Simulation summary

Experiment gives Mo2O4(P2O7) (Pnma) a volume of 13.79 Å³/atom (diffraction). Within r2SCAN+rVV10, Mo2O4(P2O7) (space group P2_1/m) is found to have a mean atomic volume of 12.9 Å³/atom.

Within DFT (PBE), LuZr2Mo6 (space group P-3m1) is found to have a calculated electronic band gap of 0.00 eV.

WAs2 (space group C2/m) was studied in r2SCAN+rVV10, where its crystal density equals 10.96 g/cm^3, its E_coh equals 4.93 eV atom⁻¹ and its electronic DOS g(EF) equals 0.337 per eV per atom.

Within DFT (r2SCAN), Cs3C8 (space group R-3m) is found to have a crystal density of 2.45 g/cm^3, a signed distance to the hull of all other phases (positive above) of 14 meV atom⁻¹, an E_coh of 5.78 eV atom⁻¹ and an electronic DOS g(EF) of 0.43 per eV per atom.

the OV⁰ defect in cubic SiC with one carbon atom in a back position at a strain of (−1, +1, +0.5)% was studied in r2SCAN with broken-symmetry determinants, where its singlet-minus-triplet energy difference equals 0.11 eV.

Within r2SCAN+rVV10, the CsPt2As2 (103) surface (space group I4/mmm) is found to have a work function φ of 3.78 eV.

Within B3LYP-D3(BJ), HF + CF₃COOH (T = 180 °C, p = 3000 Pa) (remark: the pressure is the additive's, beside 1,000 Pa of HF) is found to have a helper TS energy on nitride of -0.45 eV and an energy of the helper-assisted saddle point on oxide of 0.26 eV.

Within a learned potential, on a structure that the potential relaxed and DFT didn't, Ni3RhGa3Ge (space group R3) is found to have a volume after relaxation with a machine-learning interatomic potential instead of DFT of 12.80 Å³/atom, a formation energy from a machine-learning potential on its own relaxed structure without DFT relaxation of -0.508 eV atom⁻¹ and a ΔE_MLIP vs. competing phases (MLIP-relaxed, not DFT-relaxed) of 6 meV atom⁻¹.